Computed values

KYIn2Cl6 [R3], R3 order with 100% unlike pairs | r2SCAN meta-GGA | lattice constant a 7.809 angstrom | length of lattice vector c 18.48 angstrom | mass per unit volume 2.912 g/cm^3 | mean nearest-neighbour distance 2.781 angstrom
monoclinic Hg2SnSiAs4 [C2] | GGA-PBEsol | lattice constant a 8.480 angstrom | unit-cell edge length b 11.58 angstrom | length of lattice vector c 5.996 angstrom | mass per unit volume 6.758 g/cm^3 | mean nearest-neighbour distance 2.476 angstrom
orthorhombic TcPt3O6 [Cmmm], +1.5% isotropic strain within the (010) plane | r2SCAN meta-GGA | lattice constant a 6.845 angstrom | unit-cell edge length b 9.671 angstrom | length of lattice vector c 3.477 angstrom | mass per unit volume 11.24 g/cm^3 | mean nearest-neighbour distance 2.028 angstrom | minimum distance from O to its nearest neighbors 1.989 angstrom
monoclinic CdHgZn8Se6Te4 [C2] | HSE06 hybrid DFT | lattice constant a 5.955 angstrom | unit-cell edge length b 29.93 angstrom | length of lattice vector c 5.951 angstrom | mass per unit volume 5.699 g/cm^3 | mean nearest-neighbour distance 2.543 angstrom | interaxial angle β in the conventional cell 90.24 degrees
monoclinic Sr2SnRuO6 [C2/m] | r2SCAN meta-GGA | lattice constant a 9.791 angstrom | unit-cell edge length b 5.619 angstrom | length of lattice vector c 5.711 angstrom | mass per unit volume 6.359 g/cm^3 | mean nearest-neighbour distance 2.104 angstrom | interaxial angle β in the conventional cell 125.3 degrees
orthorhombic TiVO4 [Pmc21], +0.75% isotropic strain within the (001) plane | GGA-PBEsol | lattice constant a 3.809 angstrom | unit-cell edge length b 8.779 angstrom | length of lattice vector c 5.805 angstrom | mass per unit volume 2.785 g/cm^3 | mean nearest-neighbour distance 1.822 angstrom | minimum distance from V to its nearest neighbors 1.749 angstrom
tetragonal VFe2Ni3 [P4/mmm], +1.6% isotropic strain within the (001) plane | GGA-PBEsol | lattice constant a 2.512 angstrom | length of lattice vector c 10.59 angstrom | mass per unit volume 8.415 g/cm^3 | mean nearest-neighbour distance 2.490 angstrom | minimum distance from Ni to its nearest neighbors 2.482 angstrom | longest Ni bond length in the first coordination shell 2.541 angstrom
orthorhombic Nb2VNi [Ama2], uniaxial strain ε = -1.6% along [010] | r2SCAN meta-GGA | lattice constant a 4.996 angstrom | unit-cell edge length b 6.850 angstrom | length of lattice vector c 6.994 angstrom | mass per unit volume 8.198 g/cm^3 | mean nearest-neighbour distance 2.508 angstrom | minimum distance from V to its nearest neighbors 2.433 angstrom
trigonal Ti2CoPd2Si4 [P-3m1], uniaxial strain ε = +1.6% along [11-20] | r2SCAN meta-GGA | lattice constant a 4.024 angstrom | length of lattice vector c 9.831 angstrom | mass per unit volume 5.720 g/cm^3 | mean nearest-neighbour distance 2.409 angstrom | minimum distance from Ti to its nearest neighbors 2.337 angstrom | longest Ti bond length in the first coordination shell 2.528 angstrom
rhombohedral AgMnSe2 [R3m] | GGA-PBEsol | lattice constant a 3.677 angstrom | length of lattice vector c 20.88 angstrom | mass per unit volume 6.537 g/cm^3 | mean nearest-neighbour distance 2.517 angstrom
rhombohedral InGa4PAs4 [R3m], under an applied pressure of 6 GPa | HSE06 hybrid DFT | lattice constant a 3.946 angstrom | length of lattice vector c 48.63 angstrom | mass per unit volume 5.502 g/cm^3 | mean nearest-neighbour distance 2.394 angstrom | minimum distance from Ga to its nearest neighbors 2.322 angstrom | longest Ga bond length in the first coordination shell 2.413 angstrom
C15b MgYNi4 | r2SCAN meta-GGA | lattice constant a 6.941 angstrom | mass per unit volume 6.912 g/cm^3 | mean nearest-neighbour distance 2.577 angstrom | minimum distance from Mg to its nearest neighbors 2.875 angstrom | longest Mg bond length in the first coordination shell 3.005 angstrom [measured: a = 7.023 Å (C15b, 298 K, phase in as-cast multiphase alloy, some Cu on Ni sites, XRD Rietveld refinement)]
IrSn2 [Fm-3m] | r2SCAN meta-GGA | lattice constant a 6.366 angstrom | mass per unit volume 11.06 g/cm^3 | mean nearest-neighbour distance 2.756 angstrom [measured: a = 6.34 Å (fluorite, 298 K)]
tetragonal MnFePtNi9 [P4mm] | GGA-PBEsol | lattice constant a 3.537 angstrom | length of lattice vector c 10.59 angstrom | mass per unit volume 10.45 g/cm^3 | mean nearest-neighbour distance 2.470 angstrom | minimum distance from Ni to its nearest neighbors 2.450 angstrom | longest Ni bond length in the first coordination shell 2.561 angstrom
monoclinic Lu6O3N2 [C2/m], +0.75% isotropic strain within the (100) plane | r2SCAN meta-GGA | lattice constant a 5.755 angstrom | unit-cell edge length b 10.06 angstrom | length of lattice vector c 5.809 angstrom | mass per unit volume 11.81 g/cm^3 | mean nearest-neighbour distance 2.309 angstrom | minimum distance from Lu to its nearest neighbors 2.293 angstrom
orthorhombic Ge2N2O [Cmc21] | GGA-PBEsol | lattice constant a 9.343 angstrom | unit-cell edge length b 5.782 angstrom | length of lattice vector c 5.126 angstrom | mass per unit volume 4.540 g/cm^3 | mean nearest-neighbour distance 1.790 angstrom | minimum distance from Ge to its nearest neighbors 1.766 angstrom [measured: a = 9.312, b = 5.755, c = 5.105 Å (time-of-flight neutron diffraction, on the paper's own axes)]
MnRh2S4 [Fd-3m] | r2SCAN meta-GGA | lattice constant a 10.01 angstrom | mass per unit volume 5.149 g/cm^3 | mean nearest-neighbour distance 2.381 angstrom
orthorhombic BaCaCdSb2 [Cmc21], uniaxial strain ε = +1% along [100] | HSE06 hybrid DFT | lattice constant a 4.806 angstrom | unit-cell edge length b 18.72 angstrom | length of lattice vector c 7.461 angstrom | mass per unit volume 5.277 g/cm^3 | mean nearest-neighbour distance 3.081 angstrom | minimum distance from Ca to its nearest neighbors 3.179 angstrom
monoclinic W5Mo7 [P2/m] | r2SCAN meta-GGA | lattice constant a 5.472 angstrom | unit-cell edge length b 4.479 angstrom | length of lattice vector c 7.742 angstrom | mass per unit volume 13.92 g/cm^3 | mean nearest-neighbour distance 2.734 angstrom | interaxial angle β in the conventional cell 90.04 degrees
In3Al2P4Sb [R3m] | r2SCAN meta-GGA | lattice constant a 4.151 angstrom | length of lattice vector c 50.95 angstrom | mass per unit volume 4.221 g/cm^3 | mean nearest-neighbour distance 2.503 angstrom
monoclinic Ta2MoGe2Si4 [C2], under an applied pressure of 9 GPa | r2SCAN meta-GGA | lattice constant a 4.696 angstrom | unit-cell edge length b 8.219 angstrom | length of lattice vector c 6.527 angstrom | mass per unit volume 9.432 g/cm^3 | mean nearest-neighbour distance 2.534 angstrom | minimum distance from Mo to its nearest neighbors 2.534 angstrom
InGa2AlP2N2 [P2], -2% uniaxial strain along [010] | r2SCAN meta-GGA | lattice constant a 5.127 angstrom | unit-cell edge length b 4.943 angstrom | length of lattice vector c 5.140 angstrom | mass per unit volume 4.734 g/cm^3 | mean nearest-neighbour distance 2.101 angstrom | minimum distance from P to its nearest neighbors 2.290 angstrom
hexagonal RuN3O3Br [P63mc] | HSE06+D3 | lattice constant a 7.354 angstrom | length of lattice vector c 6.547 angstrom | mass per unit volume 2.935 g/cm^3 | mean nearest-neighbour distance 1.404 angstrom
n-decane (C10H22), under an applied pressure of 1.5 GPa | HSE06+D3 | lattice constant a 3.887 angstrom | unit-cell edge length b 4.359 angstrom | length of lattice vector c 13.14 angstrom | mass per unit volume 1.102 g/cm^3 | mean nearest-neighbour distance 1.093 angstrom | minimum distance from H to its nearest neighbors 1.089 angstrom [measured: C10H22 (P-1): a = 4.174, b = 4.724, c = 13.507 Å (150 K, on the paper's own axes)]